DFT results

Compound, Space group, Case, measured, Theory, Remark, Result
VFeF6, R-3, "+2% biaxial strain in the (0001) plane, other dimensions held", -, PBEsol+DMFT, -, calculated band gap 1.80 eV
GaAl₄Sb₃As₂, #160, -, -, SevenNet-0 (machine-learned potential), -, lowest optical phonon at the zone centre (negative if imaginary) 35.32 cm⁻¹
MgCd₂SSe₂, #71, -, -, HSE06, -, calculated band gap 1.09 eV
CaYB₂O₆, #148, -, -, PBEsol, -, volume 12.1 Å³/atom
CaGe₂Al₂, #129, -, "CaGe2Al2 (P-3m1): volume = 21.68 Å³/atom (293 K, diffraction)", r2SCAN, -, volume 21.0 Å³/atom
RbIrS₂ (rubidium iridium sulfide), #160, -, -, TASK, -, mean electron effective mass 0.55 m_e
Al₃BP₃Sb, #25, -, -, AM05, -, density of states within about 0.4 eV of the Fermi level 0.091 states/eV per atom
CsRbH4N2, Pm, "+3% biaxial strain in the (001) plane, other dimensions held", -, r2SCAN, without LO-TO splitting, highest zone-center phonon frequency 3437 cm-1
cristobalite-type BPO4, I-4, -, volume = 10.38 Å³/atom (diffraction), PBEsol, -, volume 10.7 Å³/atom
Nb₄MoC₂N₃, #187, -, -, HSEsol, -, calculated band gap 0.00 eV
Rb₂CdF₄ (rubidium cadmium fluoride), #139, "(001) biaxial strain, ε = +0.8%", -, r2SCAN, -, volume 19.5 Å³/atom
MgInI₂Cl, #123, -, -, r2SCAN, -, highest zone-centre vibration of the computed cell 358.9 cm⁻¹
osbornite (TiN), -, "biaxially strained by +2.4% in the (111) plane, cell otherwise fixed", -, r²SCAN-L, -, "density of states within about 0.2 eV of the Fermi level 0.469 states/eV per atom; mean Fermi velocity 6.386 10⁵ m/s; energy relative to the unstrained cell 21.60 meV/atom; mean in-plane stress, positive in tension 14.88 GPa"
NaSnAs (sodium tin arsenide), #156, -, -, PBEsol, -, elastic constant C13 13.79 GPa; elastic constant C33 38.87 GPa; elastic constant C44 9.98 GPa; Poisson's ratio (Hill average) 0.266; longitudinal speed of sound in a polycrystal 3.390 km/s; transverse speed of sound in a polycrystal 1.915 km/s
3R-GaSe, -, -1% uniaxial strain parallel to [11̄00], unstrained GaSe (R3m): band gap = 2.1 eV (Photoluminescence), DD-r²SCANH, -, calculated smallest direct gap 2.324 eV
Ca₂BeN₂ (calcium beryllium nitride), #139, at the lattice parameters of Sr₂BeN₂, -, r2SCAN, doubtful, mean electronic relative permittivity 5.056; long-wavelength refractive index (mean over directions) 2.249